Simulation summary

DFT-r2SCAN run on BaCaHN (#186) finished: atomic volume = 19.3 Å³/atom
DFT-r2SCAN run on BaCaPbSe₄Sr (#1) finished: average electron effective mass = 0.46 mₑ
r2SCAN+D3(BJ) run on bismuth bromide (BiBr₃) (#148) finished: B_0 = 11 GPa
HISS+SOC run on Al₃NiPtRh (#99), uniaxial strain ε = +2.4% along [110] finished: calculated band gap = 0.00 eV
DFT-PBEsol run on ordered In₀.₂₅Ga₀.₇₅Ni (#166), uniaxial strain ε = +1.5% along [112̄0] finished: density of electronic states g(E) within roughly 0.2 eV on either side of the Fermi level = 0.439 states/eV per atom, ΔE vs. the undeformed cell = 0.984 meV atom⁻¹, σ_uniaxial (tensile > 0) = 1.640 GPa
sX-LDA run on InSb₂Zn₂ (#42) (remark: doubtful: it includes the strain energy of another functional's geometry) finished: total-energy difference E − E_P3̄m1 = 73.40 meV atom⁻¹
vdW-DF-cx run on n = 3 Ruddlesden-Popper Ba₄O₁₀Pb₃ finished: density of electronic states g(E) within roughly 0.4 eV on either side of the Fermi level = 0.555 states/eV per atom
DFT-PBEsol run on L12 Ni₃Ti (#221) finished: formation energy per atom = -0.50 eV atom⁻¹ [measured: Ni3Ti (P63/mmc): formation enthalpy = -168.8 kJ/mol, or -0.4374 eV/atom (298 K, direct synthesis calorimetry)]
DFT-PBEsol run on AuBa₄CuSb₂ (#123), at the lattice parameters of Ba₄CuAuAs₂ (remark: doubtful: the gap is so narrow that the bands may be inverted) finished: hole eff. mass (directional harmonic avg.) = 0.099 mₑ
DFT (LDA) run on Ge₂NbNi (#129), FM spin arrangement (remark: doubtful) finished: formation energy per atom = -0.45 eV atom⁻¹
vdW-DF-C09 run on Mg2VO3 (Immm) finished: net magnetization = 0.00 Bohr magnetons per atom
rev-vdW-DF2 run on GeSeTe (#164) finished: formation energy per atom = -0.02 eV atom⁻¹